Computed values

Crystal	Symmetry	Case	Theory	Remark	Result	experimental value
F6 Rb2 Tl1 W1	Fm-3m, #225	-	r²SCAN	-	N(E) within ~0.2 eV of EF 1.625 states/eV per atom	-
Al1 Ga1 P2	P3m1, #156	-	PBEsol+D3(BJ)	-	average volume per atom 20.1 Å³/atom	-
NaLaHfTiO6	F-43m	-	PBE	-	average volume per atom 12.9 Å³/atom	-
Mg3 Mn1 Te4	P-4m2, #115	(001) plane strained biaxially by +2.25%	PBE	-	out-of-plane strain ε⊥ for the (001) orientation -3.077 %	-
Cd1 Se1 Te1 Zn1	Pmm2, #25	+1% strain applied along the [010] axis	PBE+D4	-	conduction-band effective mass 0.06 m0	-
Li2TaNbO6	Amm2	at 10 GPa	PBEsol	-	unit cell dimension a 5.624 Å; unit cell dimension b 6.324 Å; lattice parameter c 6.974 Å; crystal density 5.138 g/cm³; mean NN distance 1.837 Å; minimum first-shell coordination distance d_min of Nb 1.754 Å	-
Mn1 O14 Si5 Sr3	P321, #150	-	r²SCAN	-	maximum local spin moment 4.550 μB	-
S2 Se2 Sn1 Ti1	P2/m, #10	(100) plane strained biaxially by -1%	PBE+D3(BJ)	-	longest Sn bond length in the first coordination shell 2.713 Å; out-of-plane strain ε⊥ for the (100) orientation 1.224 %	-
cobalt(II) chloride	-	2D slab	LDA	-	E_vac − EF 6.15 eV	-
Zn3SeTe2	Imm2	-	MACE-MPA-0 (machine-learned potential)	-	average volume per atom 27.6 Å³/atom	-
Cd1 Se2 Zn1	R3m, #160	-	LDA	-	computed minimum direct band gap 0.596 eV	Cd1 Se2 Zn1 (alloy, F-43m): band gap 2.1 eV (experimental value quoted from Adachi's 2009 compilation)
As1 Na2 O6 Ta1	R-3, #148	-	MACE-MPA-0 (machine-learned potential)	-	lowest Γ-point phonon frequency excluding acoustic modes (imaginary reported as negative) 49.83 cm^-1	-
Ga2 K1 Ni4	I4/mcm, #140	-	PBE	-	average volume per atom 15.4 Å³/atom	-
scandia	R3m, #160	+2.4% strain applied along the [11-20] axis	PBEsol	-	computed electronic band gap 2.92 eV	unstrained Sc2O3 (cubic, Ia-3): band gap 6.0 eV
Bi2 Mn1 Se2 Te2	R3m, #160	(0001) plane strained biaxially by +1%	LDA	-	magnetic moment per atom 0.71 Bohr magnetons per atom	-
Al6 Cu2 Ir1 Mn3	P2/m, #10	at 4.5 gigapascals	PET-OMat-S (machine-learned potential)	-	average volume per atom 12.9 Å³/atom	-
H4 Li2 Pd1	I4/mmm, #139	-	PET-OMat-S (machine-learned potential)	-	bulk elastic modulus 32 GPa	-
Al3 N1 Sb2	P3m1, #156	(0001) plane strained biaxially by -1.2%	MACE-MPA-0 (machine-learned potential)	doubtful: it relaxed to a cell whose proportions differ from the given one's by over 8%	average volume per atom 21.4 Å³/atom	-
Ge2 Se1 Te1	P4/mmm, #123	-	PBEsol	-	enthalpy of formation -0.14 eV/atom	-
Al1 In2 Sb3	I-4m2, #119	-	LDA	doubtful: the gap is so narrow that the bands may be inverted	conduction-band effective mass 0.02 m0	-
wurtzite zinc selenide	-	-	revPBE	-	computed minimum direct band gap 1.209 eV	band gap 2.8 eV (wurtzite, 300 K, direct)
Mo1 N2 Ti1	P-3m1, #164	at 15 gigapascals	PBE+SOC	doubtful	average vF 3.562 10⁵ m/s	-
As1 B4 N3	C2/m, #12	with the lattice vectors of B₄N₃P	r2SCAN+SOC	-	N(E) within ~0.4 eV of EF 0.139 states/eV per atom	-
rock-salt SnSb	Fm-3m	-	LDA	-	average volume per atom 27.5 Å³/atom	volume 28.79 Å³/atom (diffraction)
La2ScAlO6	P4/mmm	-	PBEsol	-	mean high-frequency relative permittivity 5.259	-
C1 Si1 Ti2	R-3m, #166	-	PET-MAD-S 1.6 (machine-learned potential)	-	lowest Γ-point phonon frequency excluding acoustic modes (imaginary reported as negative) 208.9 cm^-1	-
Cd2 Hf1 O6 Zr1	Fm-3m, #225	-	SevenNet-l3i5 (machine-learned potential)	-	lowest Γ-point phonon frequency excluding acoustic modes (imaginary reported as negative) -265.4 cm^-1	-
pyrophanite (manganese titanate)	-	+2% strain applied along the [0001] axis	PW91	-	magnetic moment per atom 0.00 Bohr magnetons per atom	-
polar orthorhombic hafnia	Pca2₁, #29	-	LDA	doubtful: it includes the strain energy of another functional's geometry	enthalpy of formation -3.87 eV/atom	HfO2 (phase not stated): formation enthalpy -3.845 eV/atom (298 K)
Fe3CoPtNi	P4mm	-	MACE-MPA-0 (machine-learned potential)	-	bulk elastic modulus 183 GPa	-
N8 Sn3 Zr3	R3, #146	-	BLYP	doubtful	mh* (harmonic average over directions) 2.497 m0	-
PtSe2	-	sheet, +4% uniaxial strain in its plane, at right angles to a shortest lattice vector	GLLB-SC	-	computed minimum direct band gap 1.937 eV	-